InGa₃Te₂Se₂ [R3m], biaxially strained by +0.5% in the (0001) plane / DD-r2SCANH+SOC / calculated band gap Eg 0.94 eV
SrSnO3 [Cmcm] / PET-OMAD-S (machine-learned potential) (remark: without LO-TO splitting) / highest-frequency Γ mode without LO–TO splitting 642 1/cm
CuAgCdSiTe₄ [I4̄] / PET-OMat-S (machine-learned potential) / E_form -0.18 eV per atom
Mg₆GaAl [Amm2] / OFR2 (remark: doubtful) / mean density of states in a window of roughly ±0.2 eV centred on EF 0.465 states/eV per atom
HgMg₃S₃Te [R3m] / DFT-HSE06 / average electron effective mass 0.18 m_0
Sc₃RuLiAg [I4/mmm] / PET-OMat-S (machine-learned potential) / arithmetic mean of the Voigt and Reuss shear moduli 30.43 GPa / E_Hill 79.43 GPa / maximum zone-centre phonon frequency ω_max of the modelled cell 352.8 1/cm / ΔH_mix relative to Sc₃RuAg₂ (P4/mmm) and Sc₃RuLi₂ (P4/mmm) -24.67 meV/atom / Poisson's ratio from the Hill-averaged bulk and shear moduli 0.305 / polycrystalline P-wave velocity 4.617 km/s
Ta₅Pt [C2/m], biaxially strained by +0.75% in the (100) plane / optB88-vdW / mean atomic volume 17.7 Å3/atom
InHCl [I4/mmm], P = 4 GPa / DFT-PBEsol / calculated band gap Eg 1.99 eV
RbBa₂TlI₆ [R3] / r2SCAN+SOC / mean atomic volume 53.9 Å3/atom
In2Te [C2/m], -1.5% biaxial strain in the (001) plane / DFT-PBEsol (remark: without LO-TO splitting) / highest-frequency Γ mode without LO–TO splitting 124 1/cm
Hf2ZrInC [P4/mmm], on the lattice of Hf2TiInC / DFT-r2SCAN / mean density of states in a window of roughly ±0.2 eV centred on EF 0.473 states/eV per atom / intraband plasma frequency ωp (isotropic average) 3.602 eV / intraband plasma frequency ωp (E ∥ ab) 3.925 eV / c-axis Drude plasma frequency 2.848 eV / bulk resistivity × MFP, directional mean 16.52 10⁻¹⁶ Ω m² / ρ0λ within the basal plane 13.94 10⁻¹⁶ Ω m²
Sr2PbO4-type cadmium stannate / B1WC / calculated band gap Eg 1.86 eV
TiSi2C3 [P3m1], at 5 GPa / DFT-r2SCAN (remark: without LO-TO splitting) / highest-frequency Γ mode without LO–TO splitting 859 1/cm
Au₂Al₂S₂TeSe [P1] / PET-OMAD-S (machine-learned potential) / min. optical phonon freq. at Γ (imag. as negative) 36.18 1/cm
TiW₂Sn [Ama2] / DFT-r2SCAN (remark: doubtful) / electron-phonon resistivity at 300 K 75.1 μΩ-cm
CdIn₂GeO₆ [R3̄], constrained to the CdIn₂SnO₆ lattice / DFT-HSE06 / calculated band gap Eg 1.93 eV
TiMoGe₂Si₂ [C2] / r2SCAN+rVV10+SOC / mean atomic volume 14.5 Å3/atom
MoPt₅ [P2/m] / DFT-HSE06 / mean atomic volume 15.1 Å3/atom
InGa₂B₂As₅ [R3m], P = 1.5 GPa / DFT-r2SCAN / unit-cell parameter a 3.796 Å / c lattice constant 47.54 Å / density 5.462 g/cm3 / mean nearest-neighbour distance 2.241 Å / minimum first-shell coordination distance d_min of In 2.507 Å / maximum distance from In to its first-shell neighbors 2.579 Å
Te₂Se [R3m] / evGW@r2SCAN / calculated direct gap Eg,dir 0.955 eV
Ca₂AuN [R3̄m] / PET-MAD-S 1.6 (machine-learned potential) / mean atomic volume 20.1 Å3/atom; vs measured: Ca2AuN (Cmcm): volume = 19.89 Å³/atom (diffraction)
Na₅CuO₄ [C2/m] / r2SCAN+D3(BJ) (remark: doubtful) / static εr 7.5
mercury(II) cyanamide [P2₁/c], -1.2% [001] uniaxial strain / DFT (LDA) / calculated direct gap Eg,dir 2.110 eV
Mo3RhPt2 [P4/mmm] / HISS+SOC / mean density of states in a window of roughly ±0.2 eV centred on EF 0.433 states/eV per atom